{"formula": "ordered GaSb0.25As0.75", "sg": "P-43m, No. 215", "xc": "MS2", "atomic volume [Å3/atom]": 24}
{"formula": "Li2PtF6", "sg": "P42/mnm", "case": "+2% biaxial strain in the (001) plane", "xc": "PBEsol", "remark": "doubtful", "directionally averaged hole effective mass (harmonic mean) [m0]": 7.911}
{"formula": "ordered Hf0.5Ti0.5O2", "sg": "I4_1md, No. 109", "case": "(001) in-plane biaxial strain of +2.25%", "xc": "PBEsol", "lattice strain perpendicular to the (001) planes [%]": -1.274}
{"formula": "As2 Cs1 Ge1 Na1", "sg": "Ima2, No. 46", "xc": "LDA", "remark": "doubtful", "directionally averaged hole effective mass (harmonic mean) [m0]": 1.573}
{"formula": "Al2PAs", "sg": "P3m1", "xc": "revPBE", "atomic volume [Å3/atom]": 23}
{"formula": "Nb1 O6 Sr2 Zr1", "sg": "P4/mmm, No. 123", "xc": "MACE-MPA-0 (machine-learned potential)", "elastic stiffness constant C44 [GPa]": 58.75}
{"formula": "CuIn2SnO6", "sg": "P-6m2", "case": "-1% biaxial strain in the (0001) plane", "xc": "r2SCAN", "length of lattice vector a [Å]": 3.502, "unit-cell parameter c [Å]": 11.71, "D_calc [g/cm^3]": 6.782, "mean distance to the closest neighbouring atom [Å]": 2.014, "shortest bond length from O to its first coordination sphere [Å]": 1.936, "maximum distance from O to its first-shell neighbors [Å]": 2.022}
{"formula": "α-Sn", "case": "ε_[001] = +0.8%, uniaxial", "xc": "GFN1-xTB (tight binding)", "remark": "without LO-TO splitting", "highest Γ-point phonon frequency [1/cm]": 215, "observed": "Sn (diamond cubic (alpha-Sn), Fd-3m): highest zone-centre phonon = 198 cm⁻¹ (film, 300 K, Raman spectroscopy)"}
{"formula": "Hf1 O8 Sn3", "sg": "Pmmm, No. 47", "xc": "PBEsol", "maximum distance from O to its first-shell neighbors [Å]": 2.213}
{"formula": "Mo1 Si6 W2", "sg": "C222, No. 21", "case": "(001) in-plane biaxial strain of -0.75%", "xc": "PBEsol", "length of lattice vector a [Å]": 4.541, "cell length b [Å]": 7.874, "unit-cell parameter c [Å]": 6.626, "D_calc [g/cm^3]": 8.861, "mean distance to the closest neighbouring atom [Å]": 2.560, "shortest bond length from Si to its first coordination sphere [Å]": 2.554}
{"formula": "TaSbO5", "sg": "I4mm", "xc": "RPBE", "remark": "doubtful: it includes the strain energy of another functional's geometry", "formation energy per atom [eV atom⁻¹]": -1.8}
{"formula": "As1 Cd1 Cs4 P1", "sg": "R3m, No. 160", "xc": "optB86b-vdW", "atomic volume [Å3/atom]": 45}
{"formula": "Cu3PS4", "sg": "Pmn21", "xc": "PBEsol", "remark": "doubtful", "electron effective mass [m0]": 0.24}
{"formula": "Al2 Mn1", "sg": "Fm-3m, No. 225", "xc": "WC", "net magnetic moment μ [μB/atom]": 0.9}
{"formula": "cubic Ca2Ge", "xc": "HSE06@PBE", "calculated E_gap [eV]": 1.1}
{"formula": "ordered Sn0.75Si0.25O2", "sg": "C2/m, No. 12", "case": "(001) in-plane biaxial strain of -0.5%", "xc": "PBEsol", "electron effective mass [m0]": 0.23}
{"formula": "Hf1 O4 V1", "sg": "P4/mmm, No. 123", "case": "9 GPa", "xc": "PBEsol", "density of states within about 0.2 eV of the Fermi energy [states/eV per atom]": 0.335, "spin polarization near the Fermi level [%]": 100, "maximum local spin moment [μ_B]": 1.066}
{"formula": "4H-SiC", "sg": "P6_3mc, No. 186", "case": "initial space group P63mc, form 2", "xc": "PET-MAD-S 1.6 (machine-learned potential)", "total energy with respect to the P63mc structure (form 1) [meV atom⁻¹]": 1.83}
{"formula": "L12 Pd3Fe", "xc": "EAM (force field)", "atomic volume [Å3/atom]": 14}
{"formula": "Pd1 Si2 Zr1", "sg": "Pmc2_1, No. 26", "xc": "r2SCAN", "remark": "doubtful: it includes the strain energy of another functional's geometry", "formation energy per atom [eV atom⁻¹]": -0.5}
{"formula": "Al2 Co1 Mo1", "sg": "P4/mmm, No. 123", "xc": "PBE", "density of states within about 0.2 eV of the Fermi energy [states/eV per atom]": 0.635, "Fermi-surface average of v_F [10⁵ m/s]": 3.821}
{"formula": "B2NP", "sg": "P-4m2", "xc": "GFN1-xTB (tight binding)", "incompressibility [GPa]": 235}
{"formula": "Ge2 Sb1 Te5 Y1", "sg": "P3m1, No. 156", "case": "4 GPa", "xc": "LDA", "directionally averaged hole effective mass (harmonic mean) [m0]": 0.069}
{"formula": "Li1 Na5 S6", "sg": "Amm2, No. 38", "case": "ε_biax = -2.25% in the (001) plane, all other strains zero", "xc": "r2SCAN", "electron effective mass [m0]": 0.35}